Calculations on Na2CuSiO4 (No. 7) with DFT-r2SCAN yield an atomic volume of 12.2 Å3/atom.
With DFT-r2SCAN, we obtain for La3Pt4In4 intermetallic (No. 55) an atomic volume of 24.6 Å3/atom.
With DFT-r2SCAN, we obtain for CaAuSb (calcium gold antimonide) (No. 216) an atomic volume of 25.8 Å3/atom. Measurements on CaAuSb (P63/mmc) find a volume of 23.85 Å³/atom (diffraction).
With r²SCAN+rVV10, we obtain for KLa3P2S2 (No. 166) an atomic volume of 28.2 Å3/atom.
With DFT-PBE, we obtain for TmIr2B2 (thulium iridium boride) (No. 70) an atomic volume of 14.5 Å3/atom.
With DFT-r2SCAN, we obtain for Li5Mg4Hg intermetallic (No. 10) an atomic volume of 19.8 Å3/atom.
With r²SCAN+rVV10, we obtain for AcPdBi intermetallic (No. 216) an atomic volume of 29.5 Å3/atom.
With DFT-r2SCAN, we obtain for CaCo3B2 (P6/mmm) an atomic volume of 10.6 Å3/atom.
Calculations on Cd2P2Se6 (P-31c) with r²SCAN+rVV10 yield an atomic volume of 24.9 Å3/atom.
With DFT-r2SCAN, we obtain for Lu4W3Mo3O24 (C2) an atomic volume of 12.9 Å3/atom.
With DFT-PBE, we obtain for Li2Rh3B2 (Pbam) an atomic volume of 11.2 Å3/atom.
Calculations on Ca3Cr2O5 (calcium chromium oxide) (No. 71) with DFT-r2SCAN yield an atomic volume of 12.4 Å3/atom.
Calculations on CaNi2Be2 intermetallic (No. 139) with DFT-r2SCAN yield an atomic volume of 13.5 Å3/atom.
Calculations on nickel tetrafluoride (No. 139) with r²SCAN+U yield an atomic volume of 11.1 Å3/atom.
With DFT-PBE, we obtain for HfV2H (hafnium vanadium hydride) (No. 194) an atomic volume of 13.1 Å3/atom.
With DFT-r2SCAN, we obtain for TlOs(PO4)2 (No. 147) an atomic volume of 14.5 Å3/atom.